Computed values

At the r2SCAN+D4 level, tetragonal Zr2Co (space group I4/mcm, #140) shows a volume of 18.5 Å³/atom. In the lab, it shows a volume of 18.62 Å³/atom (diffraction).
According to B3LYP, cubic double perovskite Ba2YTaO6 has a volume of 15.5 Å³/atom.